First-principles data

HSE06 hybrid DFT run on rhombohedral GdBiO3 (R-3) finished: calculated band gap E_g = 4.1 eV; vs lab value: GdBiO3 (fluorite-type cubic, Fm-3m): band gap 2.25 eV (powder, UV-Vis diffuse reflectance)
HSE06 with spin-orbit coupling where it matters, over all directions run on huntite-type NdGa3(BO3)4 (remark: without spin-orbit coupling) finished: CBM effective mass = 0.61 m₀
r2SCAN meta-GGA run on orthorhombic SrTa2O6 (Pbam) finished: bulk modulus = 135 GPa
r2SCAN meta-GGA run on rhombohedral Y2Zn16In(12-32) surface (R3m) finished: surface energy = 1.2 J m⁻²
r2SCAN meta-GGA run on Mn2GeO4 (Pnma), neutral O vacancy, O-rich finished: formation energy = 3.6 eV
r2SCAN meta-GGA run on tetragonal PtBe8Ge7As16(103) surface (I-4) finished: surface energy = 1.0 J m⁻²
HSE06 hybrid DFT run on beta-BeO finished: calculated minimum direct band gap = 9.17 eV; vs lab value: BeO (wurtzite, P63mc): band gap 10.6 eV
r2SCAN meta-GGA run on Gd3Ni6Ga2 (Im-3m) finished: energy cost of the most favourable interchange of two atoms of different species = 1.08 eV
r²SCAN+rVV10 run on cubic RbK2BiSe3 (P213) finished: net magnetic moment μ = 0.0 μB per atom
r²SCAN+rVV10 run on monoclinic Nb9O21(AsO4) (C2) finished: volumetric mass density = 4.63 g/cc, energy above the lowest-energy combination of other phases = 2 meV/atom, cohesive energy of the solid = 6.64 eV/atom
HSE06 hybrid DFT run on tetragonal PbBe35(CN2)36 (I-42m) finished: calculated band gap E_g = 4.5 eV
r2SCAN meta-GGA run on OsGe2 (C2/m), (111) surface finished: work function φ = 4.8 eV
r2SCAN meta-GGA run on Ba3Nb2O7 (I4/mmm), neutral O vacancy, O-rich finished: formation energy = 6.3 eV
HSE06 with spin-orbit coupling where it matters, over all directions run on rhombohedral TlAgO2 (R-3m) finished: CBM effective mass = 0.24 m₀
DFT (PBEsol) run on ScB12 (Fm-3m), (331) surface finished: work function φ = 4.3 eV
r2SCAN meta-GGA run on rhombohedral InNb6Te8(10-11) surface (R-3), slab: large finished: hydrogen adsorption energy calculated with the r²SCAN functional = -0.26 eV, OOH adsorption energy using the regularized-restored SCAN (r²SCAN) functional = 2.563 eV, E_ads(H) − E_ads(OOH) (r²SCAN) = -2.83 eV
RPBE run on orthorhombic Ca3Mg4Ga4(100) surface (Immm), slab: large finished: Cl adsorption energy (RPBE) = -2.593 eV
r2SCAN meta-GGA run on orthorhombic LaSnGe (Cmcm) finished: volume = 28 Å³/atom
r2SCAN meta-GGA run on hexagonal Ba2CuZn (P63/mmc) finished: volumetric mass density = 4.41 g/cc, energy above the lowest-energy combination of other phases = 6 meV/atom, cohesive energy of the solid = 2.48 eV/atom, D(E_F) = 0.92 per eV per atom
r²SCAN+rVV10 run on trigonal Pb2GeTeSe2 (P3m1) finished: volumetric mass density = 7.53 g/cc, energy above the lowest-energy combination of other phases = 40 meV/atom, cohesive energy of the solid = 3.46 eV/atom
r2SCAN meta-GGA run on TiMoPd6 (Pmm2) finished: elastic shear modulus = 69 GPa, elastic modulus = 187 GPa
r²SCANh run on monoclinic Mg18Hg17InS36 (C2) finished: calculated band gap E_g = 0.0 eV
r2SCAN meta-GGA run on orthorhombic Ba2Sc2O5 (Pbam) finished: bulk modulus = 108 GPa
r²SCAN+rVV10 run on tetragonal ordered Mg0.75Hg0.25Te (I-42m) finished: volumetric mass density = 4.83 g/cc, energy above the lowest-energy combination of other phases = 10 meV/atom, cohesive energy of the solid = 2.83 eV/atom
HSE06 hybrid DFT run on orthorhombic Tl2Cu2SnTe4 (Fmm2) finished: p-type Fermi surface complexity factor calculated with the HSE06 hybrid functional = 2.9, smallest eigenvalue of the HSE06 hole effective mass tensor = 0.19 m₀, m_h* in the heaviest direction (HSE06) = 1.56 m₀, smallest HSE06-calculated vertical energy distance from the hole band to the next band near the VB edge = 0.10 eV, assured valence-band Fermi surface complexity factor N_v*K* from HSE06 = 2.8, assured hole DOS mass m_dh calculated with the HSE06 hybrid functional = 0.89 m₀
the study of doping limits (r²SCAN, against HSE06's band edges) run on orthorhombic Ca2PtO4 (Cmmm) finished: n-type Fermi-level limit below E_C = 0.56 eV, lowest Fermi level attainable by p-type doping, referenced to the VBM = 0.54 eV
r2SCAN meta-GGA run on cubic HfPtZn2(111) surface (Fm-3m) finished: surface energy = 1.8 J m⁻²
r2SCAN meta-GGA run on orthorhombic YAlN2(100) surface (Pna21) finished: surface energy = 1.5 J m⁻²
r2SCAN meta-GGA run on tetragonal ScPd4Au3 (I4/mmm) finished: elastic shear modulus = 47 GPa, elastic modulus = 129 GPa
r2SCAN meta-GGA run on orthorhombic Ni2Si3 (Pnma) finished: elastic shear modulus = 72 GPa, elastic modulus = 185 GPa
HSE06 hybrid DFT run on monoclinic ordered ZnGeSb1.875As0.125 (C2) finished: net magnetic moment μ = 0.0 μB per atom
r²SCAN+rVV10 run on PdSnSe2 (C2/m) finished: net magnetic moment μ = 0.0 μB per atom